First-principles data

| compound | space group | system | method | orientation-averaged phonon thermal conductivity at 300 K calculated with the HSE06 hybrid functional [W m-1 K-1] | lowest directional lattice thermal conductivity at 300 K from the Boltzmann transport equation with HSE06 [W m-1 K-1] | max/min LTC anisotropy at 300 K (DFT-HSE06 + BTE) | average phonon linewidth-to-frequency ratio at 300 K from the Boltzmann transport equation with HSE06 [%] | coherence fraction κ_C/κ_L at 300 K (HSE06, BTE) [%] | experiment |
|---|---|---|---|---|---|---|---|---|---|
| cubic CdSe | F-43m | temperature: 300 | Boltzmann equation in the hybrid HSE06 | 10.19 | 10.19 | 1.00 | 2.90 | 1.00 | CdSe (P63mc): thermal conductivity 4.53 W/(m K) (295 K) |